orthorhombic K2Li2ZrSe4 (space group C222) by vdW-DF2 -> volume per atom 30.4 Å³ per atom
rhombohedral strontium zinc oxide (space group R-3m) by r2SCAN+D4 -> theoretical VBM–CBM gap 2.72 eV; vs expt.: SrZnO2 (Pnma): band gap = 3.95 eV (nanostructure, optical absorption edge)
tetragonal Rb2PdF5 (space group P4/mmm) by SevenNet-l3i5 (machine-learned potential) (remark: without LO-TO splitting) -> highest phonon wavenumber at q = 0 (without LO–TO splitting) 483 cm-1
cubic MgHfPd2 (space group Fm-3m) by SCAN+rVV10 -> volume per atom 16.4 Å³ per atom